Simulation summary

| compound | symmetry | experiment | method | cell volume per atom [Å³/atom] |
|---|---|---|---|---|
| Na2CuF4 | P2_1/c | volume 12.26 Å³/atom (diffraction) | r2SCAN+U+rVV10 | 11.7 |